Formula	Symmetry	System	Theory	Average volume per atom [Å³/atom]	experiment
monoclinic BaBiO3	C2/m, No. 12	+2.4% biaxial strain in the (010) plane	r²SCAN	17	unstrained BaBiO3 (C2/m): volume 16.51 Å³/atom (diffraction)